r2SCAN meta-GGA run on triclinic Cr2Rh9Pt (P-1) finished: mean atomic volume = 13.8 A^3/atom
r2SCAN meta-GGA run on monoclinic CoSnAs (P2_1/c) finished: mean atomic volume = 17.9 A^3/atom
r2SCAN meta-GGA run on tetragonal SrAu2InAl (P4/nmm) finished: mean atomic volume = 22.9 A^3/atom
r²SCAN+rVV10 run on monoclinic C10H10N12O2Zn (P2_1/c) finished: mean atomic volume = 9.7 A^3/atom
r2SCAN meta-GGA run on KScW2O8 (C2/c) finished: mean atomic volume = 12.4 A^3/atom
r2SCAN meta-GGA run on monoclinic Rh2Sn5 (C2/c) finished: mean atomic volume = 21.5 A^3/atom
r2SCAN meta-GGA run on Ti2Cr3Si (R-3m) finished: mean atomic volume = 13.2 A^3/atom
r²SCAN+U run on triclinic CoCrV4O12 (P1) finished: mean atomic volume = 13.1 A^3/atom
r²SCAN+rVV10 run on triclinic C11H14O3 (P1) finished: mean atomic volume = 8.1 A^3/atom; vs measured: volume = 8.74 Å³/atom (293 K, diffraction)
r2SCAN meta-GGA run on rhombohedral Ti4SnS8 (R-3m) finished: mean atomic volume = 21.3 A^3/atom
r²SCAN+rVV10 run on trigonal KGaThBr6 (P-31c) finished: mean atomic volume = 37.6 A^3/atom
r²SCAN+rVV10 run on La3TiSb5 (P63/mcm) finished: mean atomic volume = 27.6 A^3/atom
r²SCAN+U run on Sr4LaCo5O15 (C2) finished: mean atomic volume = 11.4 A^3/atom
r²SCAN+rVV10 run on monoclinic RbHCl (P2_1/c) finished: mean atomic volume = 29.9 A^3/atom
r2SCAN meta-GGA run on orthorhombic Ca8Rh3Ag2 (Cmmm) finished: mean atomic volume = 27.2 A^3/atom
r²SCAN+rVV10 run on monoclinic Ba2GaAsN (P2_1/m) finished: mean atomic volume = 26.0 A^3/atom